DFT results

| crystal | symmetry | case | measured | theory | remark | result |
|---|---|---|---|---|---|---|
| PdCuSn8 | C222 | +2.4% uniaxial strain along [100] | - | PBE | - | longest distance from Cu to its first shell of neighbours 2.842 Å; mean transverse strain -0.854 % |
| Na4Cd2CS2 | P4/mmm, #123 | - | - | PET-MAD-S 1.6 (machine-learned potential) | - | formation energy -0.2 eV per atom |
| TaNbVN3 | P-6m2, #187 | P-6m2 order with 0% unlike pairs | - | PET-OMat-S (machine-learned potential) | - | formation energy -1.1 eV per atom |
| InGa3S4 | P3m1, #156 | - | - | SevenNet-0+D3(BJ) (machine-learned potential) | - | bulk modulus 31 GPa |
| CdS | P63mc | on the lattice of CdSe | CdS (F-43m): highest zone-centre phonon 246 cm⁻¹ (film, 4.1 nm, 100 K, in situ resonant Raman) | PET-MAD-S 1.6 (machine-learned potential) | without LO-TO splitting | highest zone-center phonon frequency 245 cm⁻¹ |
| NbReS2Se2 | P-6m2, #187 | +1% uniaxial strain along [1-100] | - | r2SCAN+D3(BJ) | - | volume 20 Å³ per atom |
| Li2In2SeS3 | C2, #5 | - | - | PET-MAD-S 1.6 (machine-learned potential) | - | shear modulus (Hill average) 17.40 GPa; Young's modulus (Hill average) 45.42 GPa; Poisson's ratio (Hill average) 0.305; longitudinal speed of sound in a polycrystal 4.109 km/s; transverse speed of sound in a polycrystal 2.175 km/s; elastic Debye temperature 252.2 K |
| PtCu | C2/m, #12 | R-3m order | - | PBE | - | density of states within about 0.4 eV of the Fermi level 0.480 states/eV per atom |
| alpha-zinc phosphide | P4_2/nmc, #137 | -2% biaxial strain in the (100) plane | unstrained Zn3P2 (P42/nmc): volume 18.59 Å³/atom (diffraction) | PET-OMAD-S+D3(BJ) (machine-learned potential) | - | volume 17 Å³ per atom |
| 6H-silicon carbide | - | - | SiC (3C, F-43m): smallest direct gap 6.0 eV (298 K) | PBE | - | calculated smallest direct gap 3.133 eV |
| MnCoAsCl | P3m1, #156 | at 4 GPa | - | PBEsol | - | net magnetic moment 0.6 μB per atom |
| Si3C2Sn | I-4m2, #119 | - | - | PET-OMat-S (machine-learned potential) | - | volume 15 Å³ per atom |
| Li2Pd | R3m, #160 | - | Li2Pd (P6/mmm): volume 14.02 Å³/atom (diffraction) | rev-vdW-DF2 | - | volume 16 Å³ per atom |
| Ba2ZrPbO6 | P4/mmm, #123 | -1.5% uniaxial strain along [001] | - | PBE0@PBE | - | calculated band gap 2.7 eV |
| Tl2VCS | P-6m2, #187 | - | - | r2SCAN | doubtful: it includes the strain energy of another functional's geometry | formation energy 0.1 eV per atom |
| Li2RuAl | F-43m, #216 | - | - | r2SCAN | without LO-TO splitting | highest zone-center phonon frequency 455 cm⁻¹ |